First-principles data

We ran PBEsol+D3(BJ) on InAl$_{3}$PSb$_{3}$ (R3m) and found that its hole conductivity effective mass (directional harmonic mean) is 0.164 m_e.

When TlCdRhCl6 (P312) (-0.5% biaxial strain in the (10-10) plane) is calculated with optB88-vdW, the V/N is 28.4 Å³/atom.

When MgC2 (P6/mmm) (on the lattice of MgB2) is calculated with WC, the computed VBM–CBM gap is 0.00 eV.

When PtAs$_{2}$ (platinum diarsenide) (C2/c) is calculated with r2SCAN, the density is 9.504 g/cm^3, the average nearest-neighbor distance ⟨d$_{NN}$⟩ is 2.428 Å, the unit-cell edge length a is 7.324 Å, the cell parameter along the b axis is 6.158 Å, the c is 6.171 Å and the β (conventional cell) is 120.0 deg. Measurements on PtAs2 (sperrylite, Pa-3) find a density of 10.6 g/cm³ (natural mineral).

When ScAg (Cmcm) is calculated with PBEsol, the ΔE$_{f}$ is -0.26 eV/atom. Experiment gives ScAg (Pm-3m) a formation enthalpy of -52.5 kJ/mol, or -0.272 eV/atom.

We ran r2SCAN+D3(BJ)-ATM on NbIr3 (Pm-3m) (+3% uniaxial strain along [110]) and found that its electronic DOS in a window of about ±0.2 eV centered on the Fermi energy is 0.362 states/eV per atom, its mean Fermi speed is 6.409 10⁵ m/s, its E$_{strain}$ is 21.62 meV per atom and its σ$_{uniaxial}$ (tensile > 0) is 14.95 GPa.

We ran TPSS on ScGa$_{2}$AlN$_{4}$ (Cmmm) (+1% isotropic strain within the (010) plane) and found that its V/N is 9.9 Å³/atom.

When Mg3PtAl3Si2 (P-62m) is calculated with PET-OMat-S (machine-learned potential), the elastic stiffness constant C$_{44}$ is 41.45 GPa, the VRH Poisson's ratio is 0.288, the longitudinal sound velocity v$_{l}$ (polycrystalline) is 5.661 km/s, the shear sound speed (polycrystalline) is 3.089 km/s and the Debye temperature (elastic) is 395.3 K.

When GaAlB$_{2}$Sb$_{4}$ (Cm) is calculated with PBEsol, the V/N is 22.8 Å³/atom.

We ran r2SCAN on Ba$_{2}$ScAuO$_{6}$ (Fm$\bar{3}$m) and found that its density is 7.411 g/cm^3, its average nearest-neighbor distance ⟨d$_{NN}$⟩ is 2.192 Å, its unit-cell edge length a is 8.188 Å and its average distance from the Sc site to its 6 nearest neighbors is 2.089 Å.

We ran r2SCAN on La$_{3}$YB$_{4}$S$_{12}$ (Pm) and found that its lowest optical phonon frequency at Γ (imaginary shown as negative) is 32.07 cm⁻¹, its average high-frequency dielectric constant is 5.300 and its directionally averaged long-wavelength refractive index is 2.302.

When InAl$_{2}$Ga$_{2}$PAs$_{4}$ (Cm) is calculated with r2SCAN, the hole conductivity effective mass (directional harmonic mean) is 0.210 m_e, the Γ-point frequency of the computational cell's topmost phonon branch is 407.7 cm⁻¹ and the energy of mixing ΔE$_{mix}$ (reference states: InAl$_{4}$PAs$_{4}$ and InGa$_{4}$PAs$_{4}$, both in space group Cm) is 0.863 meV per atom.

We ran PBEsol on W$_{3}$Zn$_{2}$CdIn$_{6}$ (Fmmm) and found that its lowest optical phonon frequency at Γ (imaginary shown as negative) is 50.97 cm⁻¹.

We ran rev-vdW-DF2 on Ga$_{3}$NPAs (P3m1) (at 5 gigapascals) and found that its electronic DOS in a window of about ±0.2 eV centered on the Fermi energy is 0.087 states/eV per atom.

We ran HSE06 on Cs$_{2}$KRbSe$_{2}$ (P$\bar{4}$m2) (constrained to the Cs$_{2}$KRbTe$_{2}$ lattice) and found that its computed direct band gap is 2.289 eV.

When 3R-MoSSe (-0.75% isotropic strain within the (0001) plane) is calculated with rev-vdW-DF2, the V/N is 18.9 Å³/atom.

We ran HISS on SbLaO3 (R3m) and found that its computed VBM–CBM gap is 5.25 eV.

When InAl2BAs4 (P3m1) is calculated with PBEsol (remark: without LO-TO splitting), the highest optical phonon frequency at Γ is 606 cm⁻¹.

When Sr$_{2}$Mg$_{3}$O$_{5}$ (Immm) is calculated with PET-OMat-S (machine-learned potential), the V/N is 13.3 Å³/atom.

We ran HSE06 on CsK$_{3}$Cl$_{4}$ (Cmmm) (+3% isotropic strain within the (010) plane) and found that its V/N is 36.7 Å³/atom.

When YRhCuZn (F$\bar{4}$3m) is calculated with HSE06 (remark: without LO-TO splitting), the highest optical phonon frequency at Γ is 190 cm⁻¹.

We ran AM05 on V$_{2}$Ru$_{2}$CoPt$_{3}$ (Fmmm) (remark: doubtful: it includes the strain energy of another functional's geometry) and found that its energy of mixing ΔE$_{mix}$ (reference states: VRuPt$_{2}$ and VRuCo$_{2}$, both in space group P4/mmm) is -4.398 meV per atom.

When BaSnZnSb$_{2}$ (Cmc2$_{1}$) is calculated with BEEF-vdW, the ΔE$_{f}$ is -0.46 eV/atom.

We ran PET-MAD-S 1.6 (machine-learned potential) on Sn3GeC2Pb2 (R3m) and found that its V/N is 23.9 Å³/atom.